With DFT-HSE06, we obtain for the (11-20) surface plane of rhombohedral ordered InP<sub>0.5</sub>As<sub>0.5</sub> [R3m, #160] (4.3 Å film) an E<sub>vac</sub> − E<sub>VBM</sub> of 5.7 eV.
With optB88-vdW, we obtain for the (100) surface plane of tetragonal ZrCuInBi [P4/nmm, #129] (4.2 Å film) a vacuum work function of 4.4 eV.
Calculations on rock-salt LiBr [Fm-3m] with DFT (LDA) yield a Poisson's ratio from the Hill-averaged bulk and shear moduli of 0.232, a longitudinal wave velocity of the polycrystalline aggregate of 4.040 km/s, a polycrystalline transverse sound velocity of 2.385 km/s and a Debye characteristic temperature from elastic data of 295.7 K. Experiment gives it a Poisson's ratio of 0.267 (single crystal, 300 K), a longitudinal speed of sound of 3.62 km/s (298 K), a transverse speed of sound of 2.072 km/s (isotropic speed) and a Debye temperature of 340 K (from measurements near half the Debye temperature).
Calculations on tetragonal ordered PbSe<sub>0.5</sub>S<sub>0.5</sub> [P4/mmm, #123] with PET-OMat-S (machine-learned potential) yield a Debye characteristic temperature from elastic data of 194.7 K.
With HSE06@PBE, we obtain for a sheet of Sb3Ga3Se6TeS2 (remark: doubtful) a CBM depth below vacuum of 4.3 eV.
Calculations on the (010) surface plane of monoclinic ordered Ga<sub>0.5</sub>Al<sub>0.5</sub>N [Cm, #8] (6.3 Å film) with PBE0@PBE yield a CBM depth below vacuum of 2.9 eV.
Calculations on a two-dimensional (2D) nanosheet of bismuthinite (bismuth sulphide) (2 layers) with PBE+D3(BJ) yield a nearest-neighbor distance averaged over all atoms of 2.652 Å, a vertical distance between the top and bottom atoms of 10.77 Å and a mean layer spacing of 5.680 Å.
Calculations on the (100) surface of WTi5C6 [C2/m] (19.2 Å film) with DFT-r2SCAN yield a vacuum work function of 4.0 eV.